Benchmark for L10 PdCd

Lattice constant c
- calculated, r2SCAN: 3.685 Å
- calculated, PBEsol: 3.673 Å
- experiment: 3.623 Å (296 K, powder XRD)

Lattice constant a
- calculated, PBEsol: 3.003 Å
- calculated, r2SCAN: 3.039 Å
- experiment: 3.028 Å (diffraction)
- experiment: 3.032 Å (296 K, powder XRD)

Volume
- calculated, r2SCAN+rVV10: 16.62 Å³/atom
- calculated, SevenNet-l3i5 (machine-learned potential): 17.62 Å³/atom
- calculated, PBE: 17.46 Å³/atom
- calculated, r2SCAN+D3(BJ)-ATM: 16.71 Å³/atom
- calculated, BEEF-vdW: 17.99 Å³/atom
- calculated, AM05: 16.46 Å³/atom
- calculated, PET-OMat-S (machine-learned potential): 17.56 Å³/atom
- calculated, HSE03+SOC: 17.13 Å³/atom
- calculated, LDA: 15.88 Å³/atom
- calculated, TM: 16.65 Å³/atom
- calculated, PBEsol: 16.56 Å³/atom
- calculated, r2SCAN: 16.9 Å³/atom
- calculated, SevenNet-0 (machine-learned potential): 17.6 Å³/atom
- calculated, HSE06: 17.09 Å³/atom
- experiment: 16.64 Å³/atom (diffraction)